First-principles data

Calculations on InGaB4As6 (space group Cm) with PET-OMat-S (machine-learned potential) yield an average volume per atom of 17 Å³/atom. Calculations on Co2NZr8 (space group C2/m) (-1.2% uniaxial deformation along [010]) with SevenNet-0 (machine-learned potential) yield an average volume per atom of 19 Å³/atom. Calculations on S3W (space group P-421m) with PBEsol yield a formation energy of 0.0 eV atom⁻¹. With mBJ, we obtain for Cd3S4Sn (space group Pm) (remark: doubtful) a me* of 0.53 mₑ. Calculations on NiSe (space group Cmcm) with PBEsol yield a bulk modulus of 138 GPa. With PBEsol, we obtain for Cu2O4Sc (space group I41/a) (using the GdCu2O4 cell parameters) a shear sound speed (polycrystalline) of 2.233 km/s and an elastic Debye temperature θD of 338.0 K. With PBEsol, we obtain for Au5Os4 (space group I4/mmm) an average volume per atom of 16 Å³/atom. Calculations on Ag2GeS2Se2Zn (space group Fmm2) with SevenNet-l3i5 (machine-learned potential) yield a lowest Γ-point phonon frequency excluding acoustic modes (imaginary reported as negative) of 39.49 cm-1. With r²SCAN, we obtain for Ba2O8Si3 (space group P21) (remark: without LO-TO splitting) a highest Γ-point phonon frequency of 1164 cm-1. With MS0, we obtain for Cu3Pb3Se5Te (space group P3m1) (using the Sn3Pb3Se5Te cell parameters) a DOS near EF (about ±0.4 eV) of 0.561 states/eV per atom. Calculations on Ru7Ti2 (space group Fmmm) (+0.5% uniaxial deformation along [001]) with HSE12s yield a DOS near EF (about ±0.2 eV) of 0.802 states/eV per atom, an elastic strain energy of 0.268 meV per atom and a tension-positive uniaxial stress of 1.048 GPa. With PBEsol, we obtain for Al2CuInO4 (space group P-6m2) an average volume per atom of 11 Å³/atom. With r²SCAN, we obtain for SrMgAg2Au3 (space group C2) (on the lattice of CaMgAg2Au3) a calculated bandgap of 0.0 eV. With PBEsol+SOC, we obtain for CoGa5U (space group P4/mmm) a largest local magnetic moment (spin contribution) of 1.327 Bohr magnetons and a maximum absolute site-resolved orbital moment m_orb of 1.280 Bohr magnetons. With PET-OMat-S (machine-learned potential), we obtain for Ag2AlInSc4 (space group R-3m) an average volume per atom of 21 Å³/atom. Calculations on K2TlBr3 (space group Immm) with vdW-DF2 (remark: without LO-TO splitting) yield a highest Γ-point phonon frequency of 126 cm-1. With r²SCAN, we obtain for As2GaIn2P (space group Imm2) an average volume per atom of 26 Å³/atom. Calculations on In2S (space group Fmm2) with r²SCAN yield an average volume per atom of 26 Å³/atom. With MACE-MPA-0 (machine-learned potential), we obtain for Hf2Ir2Zn (space group P4/mbm) a formation energy of -0.7 eV atom⁻¹. Calculations on CsSe3 (space group P-1) (using the CsS3 cell parameters) with r2SCANh yield a calculated minimum direct energy gap of 1.212 eV. With r2SCAN-L, we obtain for MoRu3Ti4 (space group P4/mmm) a calculated bandgap of 0.0 eV. With LDA, we obtain for α-NbPd3 ((001) biaxial strain, ε = -1.2%) an average volume per atom of 14 Å³/atom. In the lab, unstrained NbPd3 (I4/mmm) shows a volume of 15.01 Å³/atom (diffraction). Calculations on CoCu2La2NiSi4 (space group P4mm) ((110) biaxial strain, ε = +1.5%) with r²SCAN yield a length of lattice vector a of 4.121 angstrom, a lattice parameter c of 9.853 angstrom, a D_calc of 6.304 g/cm³, an average nearest-neighbor distance of 2.532 angstrom, a shortest center-to-vertex distance in the Cu coordination polyhedron of 2.458 angstrom and a maximum distance from Cu to its first-shell neighbors of 2.487 angstrom. With r²SCAN, we obtain for La4O12Ti3 (space group R-3) (-3% biaxial strain parallel to (11-20), zero out-of-plane strain) a me* of 1.31 mₑ.